DFT results

Q: What does GGA-PBE give for In₂GaAlN₄ (No. 156) (3 GPa)?
A: The lattice constant a is 3.343 Å, the lattice constant c is 11.00 Å, the density is 5.963 g/cm³ and the mean distance to the nearest neighbour is 1.980 Å.

Task: estimate the GW (G0W0 from PBE) result for cubic BaTiO₃ (No. 221).
Answer: calculated band gap 3.04 eV
As measured, BaTiO3 (Pm-3m) has a band gap of 3.41 eV (thermal gap from high-temperature equilibrium conductivity (above 600 C), conductivity minimum vs PO2).

Task: estimate the r²SCAN result for BaCaHfZrO₆ (No. 47) (remark: doubtful: it includes the strain energy of another functional's geometry).
Answer: formation energy -3.59 eV/atom

Task: estimate the rev-vdW-DF2 result for SbB₇N₈ (No. 38) (remark: doubtful).
Answer: density of states within about 0.4 eV of the Fermi level 0.175 states/eV per atom

Task: estimate the GGA-PBEsol result for V₃MoO₆ (No. 146) (ε_biax = +1.6% in the (0001) plane).
Answer: magnetic moment 0.31 μB/atom

Q: What does GGA-PBEsol give for BaAg₅ (No. 191) (ε_biax = -0.8% in the (0001) plane)?
A: The lattice constant a is 5.687 Å, the lattice constant c is 4.605 Å, the density is 8.714 g/cm³, the mean distance to the nearest neighbour is 2.904 Å, the shortest distance from Ba to its first shell of neighbours is 3.283 Å and the longest distance from Ba to its first shell of neighbours is 3.659 Å.
When unstrained BaAg5 (P6/mmm) is measured, a = 5.72, c = 4.645 Å (diffraction).

Task: estimate the PET-MAD-S 1.6 (machine-learned potential) result for Y₂Al₅N₇ (No. 166).
Answer: volume 10.0 Å³/atom

Q: What does GGA-PBEsol give for In₄As₃Sb (No. 8) (ε_[100] = -1.6%, uniaxial)?
A: The energy relative to the unstrained cell is 1.895 meV/atom and the uniaxial stress, positive in tension is -1.233 GPa.